First-principles data

Sc₂S₂Te (space group Immm, No. 71) was studied in PET-MAD-S 1.6 (machine-learned potential), where its E_f equals -1.96 eV atom⁻¹.
Pd5Si (space group C2/m) was studied in DFT-r2SCAN, where its E_f equals -0.35 eV atom⁻¹.
Measurements on UAs (Fm-3m) find a formation enthalpy of -234.3 kJ/mol (298.15 K, National Bureau of Standards selected thermochemical value). Within DFT (LDA), B2 uranium arsenide is found to have an E_f of -0.37 eV atom⁻¹.
Within rev-vdW-DF2, Hg₄Se₃S (space group Cm, No. 8) is found to have an E_f of -0.12 eV atom⁻¹.
MnFe2Pt2Ni (space group P4/mmm) was studied in PET-OMat-S (machine-learned potential) (remark: not the ground state), where its E_f equals -0.18 eV atom⁻¹.
Al₃Ag₂Y₂ (space group C2/m, No. 12) was studied in DFT-HSE06, where its E_f equals -0.45 eV atom⁻¹.
Measurements on HgS (cinnabar, P3121) find a formation enthalpy of -0.297 eV/atom (298 K). mercury sulfide (space group P6₃/mmc, No. 194) was studied in vdW-DF3-opt1, where its E_f equals -0.03 eV atom⁻¹.
Within DFT-PBEsol, V9Cr4 (space group R-3m) is found to have an E_f of 0.24 eV atom⁻¹.
Within MS0, MgTaCu4 (space group F-43m) is found to have an E_f of 0.06 eV atom⁻¹.
Within DFT-HSE06, Ga₂Li₂S₃Te (space group C2, No. 5) is found to have an E_f of -1.02 eV atom⁻¹.
Within DFT-r2SCAN, MgSr₂H₆ (space group P-3m1, No. 164) is found to have an E_f of -0.54 eV atom⁻¹.
Within WC, Al₆Cu₂CoRu (space group P3m1, No. 156) (remark: doubtful: it includes the strain energy of another functional's geometry) is found to have an E_f of -0.41 eV atom⁻¹.
Bi₂ZnNa₄ (space group R-3m, No. 166) was studied in DFT-HSE06, where its E_f equals -0.34 eV atom⁻¹.
Within DFT-r2SCAN, CuSc₂O₄ (space group I4/mmm, No. 139) is found to have an E_f of -2.81 eV atom⁻¹.
Within PET-OMAD-S (machine-learned potential), GaCu₂AuS₄ (space group P1, No. 1) is found to have an E_f of -0.32 eV atom⁻¹.
AlMn₃Nb₂ (space group Cmmm, No. 65) was studied in DFT-PBEsol, where its E_f equals -0.19 eV atom⁻¹.